rhombohedral PtCoOSe in R3m, +0.75% uniaxial strain along [1-100] by GGA-PBE -> theoretical electronic band gap 0.0 eV
α-quartz GeO₂ in P3₂21, +1.2% biaxial strain in the (0001) plane by HSE06@PBE -> theoretical electronic band gap 5.0 eV; vs expt.: unstrained GeO2 (hexagonal, quartz type, P3121): band gap 6.6 eV
monoclinic Sc₃InAlN₅ in Cm by GW (G0W0@PBEsol) -> theoretical electronic band gap 2.3 eV
Se in R-3 by PBE0@PBE -> theoretical electronic band gap 2.7 eV; vs expt.: band gap 1.9 eV (rhombohedral (Se6 rings))
tetragonal WMoO₆ in P4mm by BLYP (remark: doubtful: the gap is so narrow that the bands may be crossed or inverted) -> theoretical electronic band gap 0.0 eV
rock-salt SnP in Fm3̄m, +4.5% uniaxial strain along [001] by GGA-PBEsol -> theoretical electronic band gap 0.0 eV
ZrTiGe2 in Amm2 by PW91 -> theoretical electronic band gap 0.0 eV
B1 LiCl, -2% biaxial strain in the (110) plane by r2SCAN meta-GGA -> theoretical electronic band gap 7.4 eV; vs expt.: unstrained LiCl (NaCl structure, Fm-3m): band gap 9.4 eV
hexagonal WMoS₄ in P6̄m2, +1.8% shear strain between [1-100] and [0001] by B3LYP -> theoretical electronic band gap 1.8 eV; vs expt.: unstrained WMoS4 (alloy, P63/mmc): band gap 1.4 eV (photoluminescence at ambient conditions)
PtNiAl2 in P4/mmm, +1.12% shear strain between [010] and [001] by GGA-PBE -> theoretical electronic band gap 0.0 eV
tetragonal CaSrSn₂O₆ in P4/mmm, at 6 GPa by GGA-PBE -> theoretical electronic band gap 2.1 eV
alpha-CaAlF₅, +1.5% shear strain between [001] and [010] by PBE0@PBE -> theoretical electronic band gap 10.2 eV
simple cubic Sn by r2SCAN meta-GGA -> theoretical electronic band gap 0.0 eV; vs expt.: Sn (α): band gap 0.0 eV (0 K, direct)
Cd2PbSnS4 in Cmmm, on the lattice of Hg2PbSnS4 by GGA-PBE -> theoretical electronic band gap 0.0 eV
orthorhombic HfSiO₄ in Cmmm, +2.4% biaxial strain in the (001) plane by HSE06 hybrid DFT -> theoretical electronic band gap 3.3 eV; vs expt.: unstrained HfSiO4 (amorphous): band gap 6.0 eV
trigonal Al₂NAs in P3m1, at 2 GPa by optB88-vdW -> theoretical electronic band gap 0.0 eV
MgHg3S4 in Amm2, on the lattice of MgCd3S4 by PBE0@PBE -> theoretical electronic band gap 1.8 eV
trigonal VMoS₃Se in P3m1, on the lattice of TaMoS3Se by DFT-LDA -> theoretical electronic band gap 0.0 eV
trigonal HfSnS₂Se₂ in P3m1, +3% biaxial strain in the (0001) plane by GW (G0W0@PBE) -> theoretical electronic band gap 1.2 eV
delta′-NbN in P6₃/mmc, +1% biaxial strain in the (0001) plane by PBEsol+SOC -> theoretical electronic band gap 0.0 eV; vs expt.: unstrained NbN (Fm-3m): band gap 0 eV (a metal, no gap)
trigonal SnW₂MoS₈ in P3m1 by PBE+D3(BJ) -> theoretical electronic band gap 0.0 eV
rhombohedral Sn₂GeSi in R3m, +1.2% uniaxial strain along [11-20] by GGA-PBE -> theoretical electronic band gap 0.0 eV
tetragonal Hf₂ZrSiO₈ in I4̄m2, +1.5% biaxial strain in the (001) plane by r2SCAN meta-GGA -> theoretical electronic band gap 4.8 eV
tetragonal CuBiOTe in P4/nmm, -1% biaxial strain in the (001) plane by GGA-PBEsol -> theoretical electronic band gap 0.0 eV; vs expt.: unstrained CuBiOTe (P4/nmm): band gap 0.4 eV (approximate value)